SiI4 [Pa-3] was studied in LAK, where its cell length a equals 12.123 angstrom. In the lab, it shows a = 12.01 Å (cubic).

chalcopyrite CuGaS2 [I-42d] was studied in r2SCAN, where its cell length a equals 5.316 angstrom and its length of lattice vector c equals 10.512 angstrom. In the lab, it shows a = 5.35, c = 10.46 Å (chalcopyrite, 298 K).

Within PBE0, calcite-type VBO<sub>3</sub> is found to have a cell length a of 4.610 angstrom and a length of lattice vector c of 14.567 angstrom. Experiment gives it a = 4.573, c = 14.32 Å (diffraction).

alpha-BeCl<sub>2</sub> [Ibam, no. 72] was studied in PBE, where its cell length a equals 6.094 angstrom, its b-axis length equals 11.159 angstrom and its length of lattice vector c equals 5.253 angstrom. Experimentally, it has a = 5.285, b = 9.807, c = 5.227 Å (diffraction, on the paper's own axes).

Fe2P-type Pt<sub>2</sub>Ge was studied in PBEsol, where its cell length a equals 6.756 angstrom and its length of lattice vector c equals 3.464 angstrom. In the lab, it shows a = 6.68, c = 3.53 Å (Fe2P type).

Within LAK, Na2O2 [P-62m] is found to have a cell length a of 6.125 angstrom and a length of lattice vector c of 4.401 angstrom. Experimentally, it has a = 6.22, c = 4.47 Å.

Within PBE+D3, hexagonal Ni<sub>2</sub>P is found to have a cell length a of 5.813 angstrom and a length of lattice vector c of 3.319 angstrom. In the lab, it shows a = 5.865, c = 3.387 Å (Guinier X-ray powder diffraction).

alpha-NaFeO2-type KBiSe<sub>2</sub> was studied in r²SCAN0, where its cell length a equals 4.256 angstrom and its length of lattice vector c equals 23.067 angstrom. Experiment gives KBiSe2 (R-3m) a = 4.264, c = 23.029 Å (298 K, synchrotron powder diffraction).

Zr<sub>2</sub>Ga [I4/mcm, no. 140] was studied in HSE06+D3, where its cell length a equals 6.579 angstrom and its length of lattice vector c equals 5.351 angstrom. Experimentally, Zr2Ga (I4/mcm) has a = 6.712, c = 5.443 Å (CuAl2 type).

A15 V<sub>3</sub>Ga was studied in vdW-DF-cx, where its cell length a equals 4.729 angstrom. In experiments on it, a = 4.82 Å (A15).

Within HSEsol, K<sub>2</sub>Mn(SO<sub>4</sub>)<sub>2</sub>·2H<sub>2</sub>O [P-1, no. 2] is found to have a cell length a of 6.493 angstrom, a b-axis length of 7.344 angstrom, a length of lattice vector c of 10.634 angstrom, an α of 72.59 °, a β of 74.08 ° and a unit-cell parameter γ of 69.03 °.

Within PBEsol, ScOs<sub>2</sub> [P6<sub>3</sub>/mmc, no. 194] is found to have a cell length a of 5.164 angstrom and a length of lattice vector c of 8.454 angstrom. In experiments on it, a = 5.179, c = 8.484 Å (C14).

RuO<sub>2</sub> [Pa-3, no. 205] was studied in PBE, where its cell length a equals 4.874 angstrom. In the lab, it shows a = 4.859 Å (time-of-flight neutron powder diffraction).

Within BEEF-vdW, alpha-VIr [Cmmm, no. 65] is found to have a cell length a of 5.828 angstrom, a b-axis length of 6.768 angstrom and a length of lattice vector c of 2.818 angstrom. Measurements on it find a = 5.791, b = 6.756, c = 2.796 Å (diffraction, on the paper's own axes).

hexagonal MnPtGa [P6<sub>3</sub>/mmc, no. 194] was studied in PBE0, where its cell length a equals 4.366 angstrom and its length of lattice vector c equals 5.632 angstrom. Experiment gives it a = 4.328, c = 5.576 Å (diffraction).

B33 ZrPd was studied in LAK, where its cell length a equals 3.379 angstrom, its b-axis length equals 10.598 angstrom and its length of lattice vector c equals 4.453 angstrom.

Within r²SCAN+rVV10, corundum-type Co<sub>4</sub>Nb<sub>2</sub>O<sub>9</sub> is found to have a cell length a of 5.123 angstrom and a length of lattice vector c of 14.053 angstrom. In the lab, it shows a = 5.174, c = 14.146 Å (297 K, diffraction).

CoGa<sub>3</sub> [P4<sub>2</sub>/mnm, no. 136] was studied in rVV10, where its cell length a equals 6.315 angstrom and its length of lattice vector c equals 6.546 angstrom. In experiments on CoGa3 (P42/mnm), a = 6.26, c = 6.26 Å (diffraction).

Within AM05, Heusler Mn<sub>2</sub>VGa [Fm-3m, no. 225] is found to have a cell length a of 5.728 angstrom. In the lab, it shows a = 5.905 Å (polycrystal, X-ray diffraction).

Within PBEsol, Na<sub>3</sub>AlF<sub>6</sub> [P2<sub>1</sub>/c, no. 14] is found to have a cell length a of 5.414 angstrom, a b-axis length of 5.626 angstrom, a length of lattice vector c of 9.473 angstrom and a β of 124.69 °. In experiments on it, a = 5.392, b = 5.601, c = 7.756 Å (monoclinic alpha phase, powder, 5 K, P21/n setting, neutron diffraction, on the paper's own axes).

Cr7C3 [Pnma] was studied in revPBE, where its cell length a equals 4.524 angstrom, its b-axis length equals 6.927 angstrom and its length of lattice vector c equals 12.124 angstrom. Measurements on Cr7C3 (Pnma) find a = 4.526, b = 7.01, c = 12.142 Å (diffraction, on the paper's own axes).

AuCu3-type UAl<sub>3</sub> was studied in r2SCAN, where its cell length a equals 4.288 angstrom. In the lab, it shows a = 4.287 Å (cubic).

alpha-BeSO<sub>4</sub> was studied in vdW-DF-cx, where its cell length a equals 4.477 angstrom and its length of lattice vector c equals 6.961 angstrom. As measured, it has a = 4.493, c = 6.894 Å (tetragonal).

Within r²SCAN+D3, calciotantite (CaTa<sub>4</sub>O<sub>11</sub>) is found to have a cell length a of 6.207 angstrom and a length of lattice vector c of 12.264 angstrom. When it is measured, a = 6.23, c = 12.22 Å (calciotantite).

HfAg [P4/nmm, no. 129] was studied in AM05, where its cell length a equals 3.393 angstrom and its length of lattice vector c equals 6.521 angstrom.

HgIn<sub>2</sub>S<sub>4</sub> [Fd-3m, no. 227] was studied in r2SCAN, where its cell length a equals 10.943 angstrom. In the lab, it shows a = 10.812 Å.

K<sub>2</sub>SO<sub>4</sub> [Pnma, no. 62] was studied in HSEsol, where its cell length a equals 7.408 angstrom, its b-axis length equals 5.716 angstrom and its length of lattice vector c equals 10.008 angstrom. Measurements on it find a = 7.429, b = 5.73, c = 10.01 Å (100 K, diffraction, on the paper's own axes).

rutile-type CrO<sub>2</sub> was studied in rev-vdW-DF2, where its cell length a equals 4.418 angstrom and its length of lattice vector c equals 2.910 angstrom. Experimentally, CrO2 (P42/mnm) has a = 4.423, c = 2.918 Å (rutile, powder XRD).

NiAs-type PtSn was studied in BLYP, where its cell length a equals 4.277 angstrom and its length of lattice vector c equals 5.622 angstrom. When it is measured, a = 4.11 Å (NiAs type).

Within r²SCAN+D4, cubic La<sub>2</sub>O<sub>3</sub> [Ia-3, no. 206] is found to have a cell length a of 11.352 angstrom. In the lab, it shows a = 11.42 Å (cubic, Mn2O3 type).

Within r2SCAN, Cr<sub>2</sub>N [P-31m, no. 162] is found to have a cell length a of 4.857 angstrom and a length of lattice vector c of 4.535 angstrom. Experimentally, it has a = 4.8, c = 4.472 Å (N sites partially disordered).

Within RPBE, Lu [P6<sub>3</sub>/mmc, no. 194] is found to have a cell length a of 3.556 angstrom and a length of lattice vector c of 5.558 angstrom. As measured, it has a = 3.505, c = 5.549 Å (hcp, 297 K).